Q: What does r²SCAN give for monoclinic Ti₄NbAlTe₂ [C2/m]?
A: The magnetic moment per atom is 0.00 μB/atom.

Task: estimate the a test of r2SCAN+U's magnetic order (no splitting calculated) result for rhombohedral terbium iron borate (TbFe₃(BO₃)₄) [R32].
Answer: mean altermagnetic spin-splitting energy calculated with the HSE06 hybrid functional 0.000 eV

Task: estimate the r²SCAN result for orthorhombic Cs₂HgSn [Cmcm].
Answer: volume 46.7 Å3/atom

Q: What does r2SCAN+rVV10 give for orthorhombic potassium thioarsenate (K₃AsS₄) [Pnma]?
A: The volume is 27.5 Å3/atom.

Task: estimate the r²SCAN result for orthorhombic RbLi₄GaO₄ [C222₁].
Answer: volume 11.7 Å3/atom

Task: estimate the r2SCAN+rVV10, from the elastic constants result for tetragonal KGaTe₂ [I4/mcm].
Answer: longitudinal sound velocity vl (polycrystalline average) 3.03 km s⁻¹, polycrystalline transverse sound velocity 1.80 km s⁻¹ and ΘD (elastic) 186 K

Task: estimate the HSE result for tetragonal antimony(III) oxide (Sb₂O₃) [P4₂/nmc].
Answer: calculated bandgap energy 2.92 eV
In the lab, Sb2O3 (phase not stated) shows a band gap of 4.2 eV.

Task: estimate the r²SCAN result for Gd2AgO4 [Cmce].
Answer: magnetic moment per atom 0.00 μB/atom

Q: What does r²SCAN give for tetragonal CaMn₄Sn₂ [P4₂/mnm]?
A: The enthalpy of formation is -0.23 eV/atom.

Task: estimate the r²SCAN result for monoclinic Nb₂Se [C2/m].
Answer: calculated density 7.81 g cm⁻³, energy relative to competing phases -21 meV per atom, atomisation energy per atom 5.75 eV/atom and DOS at EF 0.53 per eV per atom

Q: What does r2SCAN+U, with Eu³⁺ and U = 5 eV give for hexagonal europium hydroxide (U: 5, valence: 3)?
A: The highest filled 4f level in r2SCAN+U is -3.6 eV and the r2SCAN+U energy of the lowest unoccupied 4f state is 2.2 eV.

Q: What does r²SCAN give for tetragonal LaPtBiSb [P4/nmm]?
A: The enthalpy of formation is -0.92 eV/atom.

Task: estimate the GGA-PBE result for hexagonal LiMn₆Ge₆ [P6/mmm].
Answer: calculated density 6.95 g cm⁻³, energy relative to competing phases -16 meV per atom, atomisation energy per atom 3.81 eV/atom and DOS at EF 0.53 per eV per atom

Task: estimate the r²SCAN result for orthorhombic beryllium carbonate (BeCO₃) [Fddd].
Answer: volume 12.7 Å3/atom

Q: What does r²SCAN give for NaNi2TeO6 [C2]?
A: The calculated density is 4.69 g cm⁻³, the energy relative to competing phases is 13 meV per atom and the atomisation energy per atom is 4.25 eV/atom.

Q: What does r²SCAN give for Yb2O3 [C2/m]?
A: The calculated density is 10.09 g cm⁻³, the energy relative to competing phases is 45 meV per atom and the atomisation energy per atom is 5.94 eV/atom.
As measured, Yb2O3 (Ia-3) has a density of 9170 kg/m³.

Task: estimate the HSEsol result for trigonal SrCa₂P₂ [P-3m1].
Answer: volume 27.9 Å3/atom

Task: estimate the r2SCAN+U result for cubic vanadium(III) fluoride (VF₃) [Fd-3m].
Answer: volume 17.4 Å3/atom
When VF3 (R-3c) is measured, the volume is 12.95 Å³/atom (diffraction).

Task: estimate the r²SCAN result for trigonal CaMg₄CdP₄ [P-3m1].
Answer: magnetic moment per atom 0.00 μB/atom

Task: estimate the r2SCAN+U result for rhombohedral ZnCoSi₂O₆ [R3].
Answer: magnetic moment per atom 0.00 μB/atom

Q: What does r²SCAN give for monoclinic Rb₃Ag₃F₁₃ [C2/m]?
A: The calculated smallest direct gap is 0.89 eV.

Task: estimate the r²SCAN result for orthorhombic LuThPt₂ [Pmmn].
Answer: enthalpy of formation -1.35 eV/atom

Task: estimate the HSE result for CuGaS2 [Cm].
Answer: calculated bandgap energy 1.60 eV
In the lab, CuGaS2 (chalcopyrite, I-42d) shows a band gap of 2.38 eV (298 K).

Q: What does GGA-PBE give for monoclinic LuHfNbO₆ [Pc]?
A: The volume is 12.2 Å3/atom.

Task: estimate the r²SCAN result for trigonal NaCeIO₆ [P312].
Answer: magnetic moment per atom 0.00 μB/atom

Q: What does r2SCAN+rVV10 give for tetragonal TlAg₂AlS₄ [I-4]?
A: The enthalpy of formation is -0.55 eV/atom.

Task: estimate the r²SCAN result for monoclinic Be₂BP₂ [P2/m].
Answer: volume 13.3 Å3/atom

Q: What does r²SCAN give for NaMnO2 [Pmmn]?
A: The maximum atomic magnetic moment μ_max is 3.20 μB, the Js is 0.00 T and the FM stabilisation energy against the most favourable competing order is -108 meV per magnetic atom.
Experiment gives NaMnO2 (C2/m) an ordered moment of 2.92 μB (for Mn, neutron powder diffraction).

Task: estimate the r²SCAN result for cubic Li₆PdBr₆Cl₂ [Fm-3m].
Answer: volume 20.9 Å3/atom

Q: What does G0W0@r2SCAN, before the exciton give for monoclinic K₄CrMoO₈ [P2₁/m]?
A: The one-shot GW bandgap before subtracting the exciton binding energy is 6.19 eV.

Q: What does HSE give for Rb3KO2 [R3m]?
A: The enthalpy of formation is -0.88 eV/atom.

Task: estimate the r²SCAN result for cubic La₂MgAg [Fm-3m].
Answer: volume 29.7 Å3/atom